Calculated properties

Calculations on orthorhombic CaCdBeSO₄F₄ (space group Pmma) with a hybrid's calculation of manganese's light (HSE06 ΔSCF on r2SCAN+U's structure, scaled to measurement) yield an Eem(Mn²⁺) of 2.12 eV.

Calculations on HfHg2B (space group P-3m1) with r2SCAN meta-GGA yield a crystal density of 14.01 g/cm³, an E_coh of 3.77 eV per atom and a total DOS at the Fermi energy of 0.39 per eV per atom.